First-principles data

chalcopyrite ZnSiAs$_{2}$ by DFT-LDA -> volume 21 Å³/atom
KRhSe$_{2}$ (space group R3m, No. 160) by HSE06 hybrid DFT -> lowest optical phonon at the zone centre (negative if imaginary) 97.51 cm⁻¹
Ag2ZnI4 (space group I-4) by HSE06 hybrid DFT -> formation energy -0.6 eV/atom
AsTe (space group I4/mmm, No. 139) by r2SCAN meta-GGA -> lowest optical phonon at the zone centre (negative if imaginary) 61.87 cm⁻¹
Ni$_{2}$AuAg (space group Fm$\bar{3}$m, No. 225), in the unit cell of Ni$_{2}$AuSn by GAM -> net magnetic moment 0.2 μB/atom
CsLiMgTe$_{2}$ (space group I$\bar{4}$m2, No. 119) by WC -> mean electron effective mass 0.37 m_e
wolframite-type MgWO$_{4}$ (space group P2/c, No. 13), biaxial ε$_{∥}$ = +2%, (001) plane by r2SCAN meta-GGA -> volume 11 Å³/atom; vs experiment: unstrained MgWO4 (P2/c): volume 11.00 Å³/atom (diffraction)
K$_{2}$CaI$_{4}$ (space group C2/m, No. 12) by r2SCAN meta-GGA (remark: doubtful) -> hole mass (harmonic mean over directions) 1.079 m_e
Ba$_{4}$SiGeTe$_{4}$Se$_{4}$ (space group Pm, No. 6) by DFT (PBEsol) -> lowest optical phonon at the zone centre (negative if imaginary) -45.78 cm⁻¹
CaMg$_{2}$N$_{2}$ (space group P$\bar{3}$m1, No. 164), under uniaxial strain of -0.75% in the [0001] direction by BLYP -> volume 14 Å³/atom
Li$_{2}$CdSnS$_{4}$ (space group I$\bar{4}$2m, No. 121), biaxial ε$_{∥}$ = -1.5%, (001) plane by DFT (PBEsol) -> static dielectric constant 8
Hf$_{2}$ZrTe$_{3}$H$_{6}$ (space group Cm, No. 8) by r2SCAN meta-GGA -> hole mass (harmonic mean over directions) 0.270 m_e, shear modulus (Hill average) 61.71 GPa, Young's modulus (Hill average) 151.6 GPa, Poisson's ratio (Hill average) 0.228, longitudinal speed of sound in a polycrystal 4.597 km/s